Computed values

Task: estimate the v2-sregTM result for Pt4AsP6N in P1 (remark: doubtful: the gap is so narrow that the bands may be crossed or inverted).
Answer: calculated band gap 0.10 eV

Task: estimate the HSEsol result for PtTe in R3m.
Answer: calculated band gap 0.00 eV
As measured, PtTe (R-3m) has a band gap of 0 eV (a metal, no gap).

Task: estimate the vdW-DF2 result for In3SbTe2 in Immm (at 2 GPa).
Answer: calculated band gap 0.00 eV

Q: What does DD-PBE0 give for KNaIn2Br4 in P2/m?
A: The calculated band gap is 3.93 eV.

Task: estimate the CAM-B3LYP result for Rb2CdF2I2 in I4/mmm (-1.5% biaxial strain in the (001) plane).
Answer: calculated band gap 6.37 eV

Task: estimate the r²SCAN+SOC result for Cd2SnSe2Te in C2/m.
Answer: calculated band gap 0.00 eV

Q: What does revTPSS give for LiCdP in P63mc?
A: The calculated band gap is 0.45 eV.
In experiments on LiCdP (half-Heusler, F-43m), the band gap is 1.3 eV.

Q: What does PBE0 give for Al3B2As5 in Imm2?
A: The calculated band gap is 2.05 eV.

Q: What does HSE06 give for anatase (TiO2)?
A: The calculated band gap is 3.57 eV.
When it is measured, the band gap is 3.2 eV (anatase).

Q: What does TASK give for YScCu2O2Te2 in P4mm (on the lattice of YScCu2O2Se2)?
A: The calculated band gap is 1.38 eV.

Task: estimate the DSH+SOC result for PbLaKSeTe2 in Cmcm.
Answer: calculated band gap 1.32 eV

Task: estimate the HSE06 result for CsKCd2SPo2 in Cm (+3.6% biaxial strain in the (001) plane, other dimensions held).
Answer: calculated band gap 1.59 eV

Task: estimate the WC result for AgAlS2 in R-3m.
Answer: calculated band gap 1.62 eV
In experiments on AgAlS2 (I-42d), the band gap is 3.13 eV (single crystal, room-temperature gap).

Task: estimate the LDA result for Ba2OTe in P4/nmm.
Answer: calculated band gap 1.67 eV
Experimentally, it has an optical gap of 2.93 eV (for light polarised perpendicular to c, at an unstated temperature, by optical absorption, on a thin flake of a single crystal).

Q: What does HSE06+D3(BJ) give for BiSAt in P21/m (+4.5% uniaxial strain along [100])?
A: The calculated band gap is 1.88 eV.

Task: estimate the PBEsol result for Pb3MoO6 in R-3 (on the lattice of Ca3MoO6).
Answer: calculated band gap 1.08 eV

Q: What does HISS give for VMnAl in I4mm?
A: The calculated band gap is 0.00 eV.

Q: What does v2-sregTM give for Mg6SO3Se2 in P1 (+3% biaxial strain in the (100) plane, other dimensions held)?
A: The calculated band gap is 1.74 eV.

Task: estimate the SCAN+rVV10 result for ordered MgBr0.5I1.5 in Pm.
Answer: calculated band gap 4.13 eV

Q: What does HSE06 give for ordered Al1.5Ga0.5O3 in Pc?
A: The calculated band gap is 6.40 eV.
In the lab, Al1.5Ga0.5O3 (alloy, R-3c) shows a band gap of 7.88 eV (film, XPS energy-loss onset).

Q: What does LDA give for ZrNi4Ag in F-43m (+2.4% biaxial strain in the (001) plane)?
A: The calculated band gap is 0.00 eV.

Q: What does GW (G0W0 from HSE06) give for Al2BP3 in P3m1 (+1% uniaxial strain along [0001])?
A: The calculated band gap is 2.00 eV.

Task: estimate the PBEsol+SOC result for CdGdPtGe2 in F222.
Answer: calculated band gap 0.00 eV

Task: estimate the HSE06 result for SiO2 in P6322 (+2.4% uniaxial strain along [0001], other dimensions held).
Answer: calculated band gap 7.23 eV
Measurements on unstrained SiO2 (P3221) find an optical gap of 9.65 eV (low-loss EELS onset).